When antiperovskite Sc3AlC is calculated with r2SCAN, the volume is 18.3 Å³ per atom. When Ga2AlAsSb2 [No. 156] is calculated with LDA, the volume is 26.1 Å³ per atom. When SrCr4O9 [No. 59] is calculated with PBE+U, the formation energy is -2.18 eV per atom. We ran PET-OMat-S+D3(BJ) (machine-learned potential) on WS2 (tungsten disulphide) [No. 194] (uniaxially strained by +1.5% along [1-100]) and found that its lowest optical phonon at the zone centre (negative if imaginary) is 22.18 cm⁻¹. When ZnTe [F-43m] is calculated with PET-MAD-S 1.6 (machine-learned potential), the volume is 28.5 Å³ per atom. In the lab, ZnTe (F-43m) shows a volume of 28.22 Å³/atom (diffraction). We ran PBE on HgZn3Te4 [No. 156] (remark: doubtful: the gap is so narrow that the bands may be inverted) and found that its electron effective mass is 0.04 electron masses. We ran PBEsol on MoV3Se8 [No. 12] (-2.4% equibiaxial strain in (001)) and found that its density of states within about 0.4 eV of the Fermi level is 0.615 states/eV per atom, its spin polarisation near the Fermi level is 0.02 %, its largest spin moment on one atom is 0.989 μB, its energy relative to the unstrained cell is 13.23 meV/atom and its mean in-plane stress, positive in tension is -4.895 GPa. When Cd3S2Se [No. 156] (-1.5% equibiaxial strain in (0001)) is calculated with PBE0@PBE, the theoretical band gap is 2.14 eV. When cubic perovskite CaHfO3 [Pm-3m] (at 6 GPa) is calculated with LDA, the theoretical band gap is 3.51 eV. When Na3As [P63/mmc] is calculated with PBE, the density is 2.352 g/cm³, the mean distance to the nearest neighbour is 2.963 Å, the lattice constant a is 5.090 Å, the lattice constant c is 9.057 Å and the mean distance from the As site to its 11 nearest neighbours is 3.154 Å. In experiments on Na3As (P63/mmc), the density is 2.37 g/cm³ (X-ray density) and a = 5.09, c = 8.98 Å (Na3As type). We ran PBE+U on Li2VOF3 [No. 76] and found that its volume is 10.9 Å³ per atom. When CdTiO3 (cadmium titanium oxide) [No. 161] (lattice fixed to that of ZnTiO3) is calculated with mBJ, the theoretical smallest direct gap is 3.434 eV. When unstrained CdTiO3 (Pnma) is measured, the band gap is 2.8 eV (powder, diffuse reflectance). When Sc3GaN4 [No. 166] is calculated with PBE0, the theoretical smallest direct gap is 3.467 eV. When a 2D form of Ge2SiP3 (biaxial in-plane strain ε = +1.5%) is calculated with PBE+D3(BJ), the electron affinity is 4.10 eV. We ran HSE06@PBE on Cs2Pb2Cl3Br3 [No. 8] (-0.8% equibiaxial strain in (100)) and found that its theoretical band gap is 2.00 eV. In the lab, unstrained CsPbBr1.5Cl1.5 (alloy, Pnma) shows a band gap of 2.72 eV. When NbWSSe3 [No. 156] is calculated with LDA (remark: doubtful: it includes the strain energy of another functional's geometry), the formation energy is -0.82 eV per atom.